Computed values

| Compound | Symmetry | System | Functional | Volume per atom [Å^3/atom] | measured |
|---|---|---|---|---|---|
| laitakarite (Bi4Se3) | #166 | biaxial ε∥ = +2%, (11-20) plane | PET-OMat-S+D3(BJ) (machine-learned potential) | 30.5 | unstrained Bi4Se3 (R-3m): volume = 30.08 Å³/atom (diffraction) |